DFT results

PBEsol predicts that W3Pt2Al4 (C222) (on the lattice of W3Cu2Al4) has a DOS within ~0.2 eV of EF of 0.718 states/eV per atom. r2SCAN gives rhombohedral Ti2SiN (R-3m) (under biaxial strain of +0.75% in the (11-20) plane) a DOS within ~0.2 eV of EF of 0.641 states/eV per atom, a Fermi velocity averaged over the Fermi surface of 4.152 10⁵ m/s, a strain energy Es of 1.325 meV/atom and a mean in-plane stress σ∥ (positive = tensile) of 2.305 GPa. PBE+D3(BJ) predicts that monoclinic CrVS4 (P2/m) (under biaxial strain of +1% in the (001) plane) has a DOS within ~0.2 eV of EF of 0.587 states/eV per atom, a spin polarization near the Fermi level of -8.32 %, a largest on-site spin moment of 2.018 μB, a strain energy Es of 1.520 meV/atom and a mean in-plane stress σ∥ (positive = tensile) of 1.435 GPa. PW91 predicts that rhombohedral HfAgTeSe (R3m) (pressure: 8 GPa) has a DOS within ~0.2 eV of EF of 0.519 states/eV per atom and a Fermi velocity averaged over the Fermi surface of 4.870 10⁵ m/s. PBEsol gives In2BAs3 (P3m1) a DOS within ~0.2 eV of EF of 0.068 states/eV per atom. r2SCAN+D3(BJ) predicts that tetragonal SnCuO2 (P4mm) (using the SnCdO2 cell parameters) (remark: doubtful) has a DOS within ~0.2 eV of EF of 0.391 states/eV per atom. PBE gives tetragonal In2CN (P4/mmm) a DOS within ~0.2 eV of EF of 0.479 states/eV per atom and a Fermi velocity averaged over the Fermi surface of 4.951 10⁵ m/s. PBE gives orthorhombic TaNBr (Cmmm) (pressure: 4 GPa) a DOS within ~0.2 eV of EF of 0.411 states/eV per atom. PBE gives monoclinic NiCd2ZnSe4 (Pm) a DOS within ~0.2 eV of EF of 0.435 states/eV per atom, a spin polarization near the Fermi level of -43.12 % and a largest on-site spin moment of 1.063 μB. r2SCAN gives orthorhombic Co3Pd (Imm2) (-1% strain applied along the [100] axis) a DOS within ~0.2 eV of EF of 0.797 states/eV per atom, a Fermi velocity averaged over the Fermi surface of 3.681 10⁵ m/s, a spin polarization near the Fermi level of -69.23 % and a largest on-site spin moment of 1.927 μB. PBEsol predicts that SrHg2PAs (P4mm) (remark: doubtful) has a DOS within ~0.2 eV of EF of 0.093 states/eV per atom. LDA gives monoclinic SnMoSe4 (P2/m) a DOS within ~0.2 eV of EF of 0.554 states/eV per atom. LAK gives Ag5AuIn2 (C222) (+1.6% uniaxial strain along [010], other dimensions held) (remark: doubtful: the k-mesh, or the interpolation on it, may be too coarse) a DOS within ~0.2 eV of EF of 0.280 states/eV per atom. AM05 gives RuSi2 (Fm-3m) a DOS within ~0.2 eV of EF of 0.763 states/eV per atom. r2SCAN+rVV10 gives monoclinic selenium (Se) (C2/m) (remark: doubtful) a DOS within ~0.2 eV of EF of 0.133 states/eV per atom. PBE predicts that AgCu4CoSn2 (R3m) has a DOS within ~0.2 eV of EF of 0.470 states/eV per atom. WC gives orthorhombic NaAgSe (Pmmm) (pressure: 15 GPa) a DOS within ~0.2 eV of EF of 0.267 states/eV per atom. RPBE gives tetragonal Mn3Rh3Sn2 (P4mm) a DOS within ~0.2 eV of EF of 0.980 states/eV per atom, a spin polarization near the Fermi level of 2.50 % and a largest on-site spin moment of 2.951 μB. rSCAN predicts that rhombohedral GeGa2Te4 (R-3m) (pressure: 1.5 GPa) has a DOS within ~0.2 eV of EF of 0.422 states/eV per atom. r2SCAN gives monoclinic MoCrSe6 (Pm) (pressure: 1.5 GPa) (remark: doubtful) a DOS within ~0.2 eV of EF of 0.240 states/eV per atom. SCAN predicts that tetragonal BaMnSb2 (I4/mmm) (remark: not the ground state) has a DOS within ~0.2 eV of EF of 0.473 states/eV per atom, a spin polarization near the Fermi level of -45.78 % and a largest on-site spin moment of 4.260 μB. In experiments on it, the ordered moment is 3.95 μB (for Mn, at 4 K, by neutron diffraction, on a single crystal). r2SCAN gives NiAs-type titanium monosulfide a DOS within ~0.2 eV of EF of 0.524 states/eV per atom. PBE gives W2CoNi (Pmmm) (+2.25% biaxial strain in the (001) plane) a DOS within ~0.2 eV of EF of 0.767 states/eV per atom, a Fermi velocity averaged over the Fermi surface of 3.597 10⁵ m/s, a strain energy Es of 21.65 meV/atom and a mean in-plane stress σ∥ (positive = tensile) of 11.55 GPa. LDA gives hexagonal MoSiC2 (P63mc) (under biaxial strain of +2% in the (0001) plane) (remark: doubtful: the average over energy may be far from the value at the Fermi level itself, and can even change the other way) a DOS within ~0.2 eV of EF of 0.351 states/eV per atom. LDA predicts that tetragonal Ti2PN (P4/mmm) (pressure: 3 GPa) has a DOS within ~0.2 eV of EF of 0.564 states/eV per atom and a Fermi velocity averaged over the Fermi surface of 5.213 10⁵ m/s. r2SCAN predicts that titanium nitride (TiN) has a DOS within ~0.2 eV of EF of 0.411 states/eV per atom and a Fermi velocity averaged over the Fermi surface of 7.251 10⁵ m/s. r2SCAN gives monoclinic Ag2In (Cm) (under biaxial strain of +2.4% in the (001) plane) a DOS within ~0.2 eV of EF of 0.234 states/eV per atom, a strain energy Es of 7.735 meV/atom and a mean in-plane stress σ∥ (positive = tensile) of 2.503 GPa. PBEsol predicts that a sheet of WTaS4 has a DOS within ~0.2 eV of EF of 0.410 states/eV per atom. PBEsol predicts that cubic barium metaplumbate (remark: doubtful) has a DOS within ~0.2 eV of EF of 0.124 states/eV per atom. vdW-DF-cx predicts that CoCu2 (I4/mmm) has a DOS within ~0.2 eV of EF of 0.845 states/eV per atom, a Fermi velocity averaged over the Fermi surface of 3.498 10⁵ m/s, a spin polarization near the Fermi level of -61.84 % and a largest on-site spin moment of 1.527 μB. PBEsol predicts that rhombohedral Ta3Mn3Al2 (R3m) (remark: doubtful) has a DOS within ~0.2 eV of EF of 0.961 states/eV per atom, a spin polarization near the Fermi level of -16.16 % and a largest on-site spin moment of 1.418 μB. r2SCAN gives CaNbO3 (Pm-3m) (on the lattice of CaTiO3) a DOS within ~0.2 eV of EF of 0.201 states/eV per atom.